## SrNiAuCd (space group #160), +4.5% biaxial strain in the (11-20) plane, other dimensions held
SevenNet-l3i5 (machine-learned potential) results
remark: without LO-TO splitting
ω$_{max}$(Γ): 158 cm^-1

## CeFeGe$_3$ (space group #107), -1% uniaxial strain along [001]
DFT-PBEsol results
remark: without LO-TO splitting
ω$_{max}$(Γ): 336 cm^-1

## ordered GaP$_{0.25}$As$_{0.75}$ (space group #115)
PET-OMAD-S (machine-learned potential) results
remark: without LO-TO splitting
ω$_{max}$(Γ): 342 cm^-1

## HRhS$_2$ (space group #31), +2% biaxial strain in the (010) plane, other dimensions held
r2SCAN+D3(BJ) results
remark: without LO-TO splitting
ω$_{max}$(Γ): 2608 cm^-1

## Al4NP3 (space group R3m)
optB88-vdW results
remark: without LO-TO splitting
ω$_{max}$(Γ): 678 cm^-1

## Ag2SnGeBr6 (space group R3), -4.5% uniaxial strain along [0001], other dimensions held
DFT (r2SCAN) results
remark: without LO-TO splitting
ω$_{max}$(Γ): 194 cm^-1

## ZrAuLi$_2$ (space group #25)
PET-MAD-S 1.6 (machine-learned potential) results
remark: doubtful: it relaxed to a cell whose proportions differ from the given one's by over 8%; without LO-TO splitting
ω$_{max}$(Γ): 380 cm^-1

## Zn$_4$O$_3$S (space group #121), at 12 GPa
DFT-PBEsol results
remark: without LO-TO splitting
ω$_{max}$(Γ): 559 cm^-1

## RbCsSc2Se4 (space group P-6m2), on the lattice of RbCsSc2S4
DFT (r2SCAN) results
remark: without LO-TO splitting
ω$_{max}$(Γ): 324 cm^-1

## Ba$_2$Sr$_2$As$_2$O (space group #139)
hybrid DFT (HSE06) results
remark: without LO-TO splitting
ω$_{max}$(Γ): 312 cm^-1

## TaGe (space group #109), on the lattice of TaP
DFT (r2SCAN) results
remark: without LO-TO splitting
ω$_{max}$(Γ): 314 cm^-1

## ordered CsLiSe$_{0.5}$Te$_{0.5}$ (space group #99)
SevenNet-0 (machine-learned potential) results
remark: without LO-TO splitting
ω$_{max}$(Γ): 266 cm^-1

## K$_2$PoI$_6$ (space group #87)
DFT (r2SCAN) results
remark: without LO-TO splitting
ω$_{max}$(Γ): 138 cm^-1

## Ga5N4As (space group Imm2), on the lattice of Al5N4As
PET-OMat-S (machine-learned potential) results
remark: without LO-TO splitting
ω$_{max}$(Γ): 692 cm^-1

## black orthorhombic CsPbI$_3$, -2.4% uniaxial strain along [100], other dimensions held
DFT (r2SCAN) results
remark: without LO-TO splitting
ω$_{max}$(Γ): 117 cm^-1

## Hf3TiRh2 (space group P4mm)
DFT-PBEsol results
remark: without LO-TO splitting
ω$_{max}$(Γ): 264 cm^-1

## ScNi$_4$Cu (space group #216), at 2 GPa
DFT (r2SCAN) results
remark: without LO-TO splitting
ω$_{max}$(Γ): 404 cm^-1

## Cs2WO4 (space group I-42m)
MACE-MPA-0 (machine-learned potential) results
remark: without LO-TO splitting
ω$_{max}$(Γ): 839 cm^-1

## Ca2NI (space group P63/mmc)
DFT (r2SCAN) results
remark: without LO-TO splitting
ω$_{max}$(Γ): 469 cm^-1

## Rb4HCl2Br (space group P2/m), +1% uniaxial strain along [100]
hybrid DFT (HSE06) results
remark: without LO-TO splitting
ω$_{max}$(Γ): 435 cm^-1

## CdI2-type GeI$_2$ (space group #164)
rev-vdW-DF2 results
remark: without LO-TO splitting
ω$_{max}$(Γ): 171 cm^-1

## zinc-blende AlAs, +3% shear strain between [001] and [110]
DFT (r2SCAN) results
remark: without LO-TO splitting
ω$_{max}$(Γ): 362 cm^-1
lab value: unstrained AlAs (zinc blende, F-43m): highest zone-centre phonon 363 cm⁻¹ (Raman)

## MnGaO$_3$ (space group #194)
DFT-PBEsol results
remark: without LO-TO splitting
ω$_{max}$(Γ): 652 cm^-1

## VW2 (space group I4/mmm)
optB88-vdW results
remark: without LO-TO splitting
ω$_{max}$(Γ): 300 cm^-1